La2O7Si2 (space group No. 12), under 10 GPa by PBEsol → volume 13.1 Å³ per atom [measured: La2O7Si2 (P-1) at ambient pressure: volume = 13.17 Å³/atom (diffraction)]
Ba2CdF6 (space group No. 139) by r²SCAN → calculated smallest direct gap 5.617 eV
CaAgGe (space group P63/mmc) by PBEsol → density of states within about 0.2 eV of the Fermi level 0.430 states/eV per atom, shear modulus (Hill average) 39.90 GPa, Young's modulus (Hill average) 98.14 GPa, elastic constant C11 157.6 GPa, elastic constant C12 50.68 GPa, elastic constant C13 36.96 GPa
CaCu2MgP2 (space group No. 164) by r2SCAN+D3(BJ) → density of states within about 0.2 eV of the Fermi level 0.054 states/eV per atom
AsC2PbV4 (space group No. 187), keeping the V4GaC2As lattice by HSE06 → density of states within about 0.2 eV of the Fermi level 0.457 states/eV per atom
Co3Ge4Ni4Ru (space group No. 156) by MACE-MPA-0 (machine-learned potential) → elastic constant C11 245.7 GPa, elastic constant C12 197.3 GPa, elastic constant C13 113.0 GPa, elastic constant C33 253.6 GPa, elastic constant C44 28.66 GPa
F6PtTl2 (space group No. 164), +1.5% strain applied along the [1-100] axis by r2SCANh → calculated band gap 3.54 eV
BiPb2NbO6 (space group Amm2) by PBEsol → mean electron effective mass 0.55 electron masses
Ba3CdIn3Sr3Zn2 (space group No. 44) by HSE06 → volume 35.5 Å³ per atom
CoMn5Ni (space group No. 160) by PET-OMat-S (machine-learned potential) → shear modulus (Hill average) 86.88 GPa, Young's modulus (Hill average) 203.9 GPa, elastic constant C11 269.2 GPa, elastic constant C12 52.40 GPa, elastic constant C13 1.25 GPa, elastic constant C33 289.8 GPa
CH3Cl3Sn (space group No. 62), under 4 GPa by HSE06+D3(BJ) → calculated band gap 4.92 eV
CaMgGa2Al (space group I-4m2) by optB88-vdW → formation energy -0.43 eV per atom